## cubic Mo₃TaC₄ [Pm3̄m]
SevenNet-0 (machine-learned potential) results
remark: without LO-TO splitting
maximum zone-center phonon frequency (no LO-TO splitting): 397 cm⁻¹

## rhombohedral LaLiBr₄ [R3̄m]
PET-MAD-S 1.6+D3(BJ) (machine-learned potential) results
lowest zone-centre optic mode frequency (negative when imaginary): -153.4 cm⁻¹

## galena (lead sulfide)
PET-OMat-S (machine-learned potential) results
V/N: 27.0 A^3/atom
measured: volume 25.86 Å³/atom (120 K, diffraction)

## tetragonal rubidium triiodide [I4/mmm]
DFT-PBE results
remark: doubtful: it relaxed to a cell whose proportions differ from the given one's by over 8%
elastic modulus C44: -0.05 GPa

## monoclinic In₂SeS [Pm]
DFT (LDA) results
remark: doubtful: the gap is so narrow that the bands may be inverted
hole effective mass m_h* harmonically averaged over directions: 0.095 m_e

## cubic LaFeO3 [Pm-3m]
revPBE results
calculated energy band gap: 0.00 eV

## rhombohedral GeSnAs₂ [R3m]
PET-OMat-S+D3(BJ) (machine-learned potential) results
elastic modulus C11: 67.69 GPa
elastic modulus C12: 19.01 GPa
elastic modulus C13: 8.06 GPa
elastic modulus C33: 30.92 GPa
elastic modulus C44: -17.70 GPa

## rhombohedral LuAgS₂ [R3̄m], on the lattice of KLuS2
DFT-PBEsol results
hole effective mass m_h* harmonically averaged over directions: 0.433 m_e

## Cu2ScAlO4 [P-3m1]
DFT-PBE results
conduction-band effective mass: 0.59 m_e

## trigonal In₂NSb [P3m1]
DFT (LDA) results
V/N: 23.4 A^3/atom

## trigonal Sn₂Si₄C₅Ge [P3m1], +2% biaxial strain in the (0001) plane
rev-vdW-DF2 results
out-of-plane strain ε_⊥ for the (0001) orientation: -0.344 %

## EuSiN2 [P3m1]
PET-OMat-S (machine-learned potential) results
elastic modulus C44: 71.94 GPa

## hexagonal Mo₇WN₈ [P6̄m2], -3% uniaxial strain along [1-100]
MACE-MPA-0 (machine-learned potential) results
strain energy: 15.78 meV atom⁻¹
σ (uniaxial, tension positive): -17.12 GPa

## trigonal Ga₅InN₆ [P31m], +1% biaxial strain in the (10-10) plane
DFT-PBEsol results
hole effective mass m_h* harmonically averaged over directions: 0.345 m_e
strain energy: 2.506 meV atom⁻¹
mean biaxial stress (tension positive): 3.470 GPa

## tetragonal Cd₂SSe [P4/mmm], started as P4/mmm
PET-OMat-S (machine-learned potential) results
enthalpy of formation: -0.48 eV atom⁻¹

## In4Al2P5Sb [Cm]
GFN1-xTB (tight binding) results
V/N: 25.1 A^3/atom